DFT results

In the lab, TiRh (P4/mmm) shows a volume of 14.60 Å³/atom (diffraction). HSEsol predicts that TiRh [P4/mmm] has a volume of 14 Å³/atom. DD-r²SCANH with spin-orbit coupling gives Sr2Bi2O5 [Pnma] (on the r2SCAN structure) a calculated band gap of 4.0 eV. r²SCANh gives C15 LaPt$_{2}$ a net magnetic moment of 0.0 μB/atom. HSEsol gives Li2WO4 [R-3] a calculated least direct gap of 6.94 eV. In experiments on TaFe2 (P63/mmc), the formation enthalpy is -57.8 kJ/mol. PBE+D3 predicts that C14 Laves phase TaFe$_{2}$ has a formation energy of -0.2 eV/atom. Experimentally, PtCu3 (Pm-3m) has a = 3.68 Å (cP4). BEEF-vdW gives Cu3Au-type PtCu$_{3}$ a lattice constant a of 3.761 Å. PBE+D3 predicts that α-BiTaO$_{4}$ has an electronic permittivity of 5.87. Experimentally, SbTeI (phase not stated) has an optical gap of 1.25 eV (along c, E parallel to c). mTASK predicts that SbTeI [C2/m] (lattice parameters and atomic positions from r2SCAN+rVV10) has a calculated band gap of 1.4 eV.